Computed values

crystal	symmetry	case	method	remark	result	observed
Mg4HfSiO8	F-43m	-	DFT (PBEsol)	without LO-TO splitting	highest zone-center phonon frequency 840 cm-1	-
1T-TiSe2	-	under biaxial strain of -2.4% in the (0001) plane, other dimensions fixed	r²SCAN+rVV10	-	lowest optical phonon at the zone centre (negative if imaginary) 146.1 cm⁻¹	-
tantalum vanadium nitride (Ta4VN5)	I4/m	-	DFT-LDA	-	density of states within about 0.2 eV of the Fermi level 0.491 states/eV per atom; spin polarisation near the Fermi level 27.77 %; largest spin moment on one atom 1.211 μB	-
chalcopyrite CuInSe2	-	-	SevenNet-l3i5 (machine-learned potential)	without LO-TO splitting	highest zone-center phonon frequency 203 cm-1	highest zone-centre phonon = 212 cm⁻¹ (unpolarised far-infrared reflectivity)
hafnium cobalt nickel silicide (Hf3Co4Ni2Si6)	F222	-	DFT (PBE)	-	theoretical band gap 0.0 eV	-
Pt3NiGe2Si2	Pm	biaxial ε_∥ = -1.5%, (001) plane	DFT (PBEsol)	-	density of states within about 0.2 eV of the Fermi level 0.288 states/eV per atom; energy relative to the unstrained cell 6.082 meV/atom; mean in-plane stress, positive in tension -4.165 GPa	-
rhenium manganese indium carbide (Re3Mn3In2C2)	P4mm	-	WC	not the ground state	net magnetic moment 0.6 μB/atom	-
molybdenum sulfide (MoS2)	-	two-dimensional structure, +1% uniaxial strain along the shortest lattice vector	DFT-LDA	without LO-TO splitting	highest zone-center phonon frequency 477 cm-1	-